NaTi2Cd2C (P-3m1) by r2SCAN -> volume 18 Å³ per atom
KY2CuTe4 (R3m) by r2SCAN+rVV10 -> volume 32 Å³ per atom
CdCl2 (P-3m1) by r2SCAN+D4 -> volume 25 Å³ per atom [experiment: CdCl2 (R-3m): volume 24.94 Å³/atom (diffraction)]
Cs2SnO3 (Cmcm) by r2SCAN -> volume 21 Å³ per atom
Zn3MoN4 (Pmn21) by r2SCAN -> volume 12 Å³ per atom [experiment: volume 12.33 Å³/atom (295 K, diffraction)]
GdAl4 (Imma) by r2SCAN -> volume 19 Å³ per atom
CsLaBe4N4 (P4/mbm) by r2SCAN+rVV10 -> volume 14 Å³ per atom
LaCu2Ge2 (I4/mmm) by r2SCAN+rVV10 -> volume 18 Å³ per atom
La(CN)3 (Fm-3m) by r2SCAN+rVV10 -> volume 37 Å³ per atom
rock-salt LaN (Fm-3m) by r2SCAN+rVV10 -> volume 18 Å³ per atom [experiment: volume 18.30 Å³/atom (diffraction)]
LaY2Cu4 (Immm) by r2SCAN -> volume 21 Å³ per atom
Y2ThCu4 (Imm2) by r2SCAN -> volume 21 Å³ per atom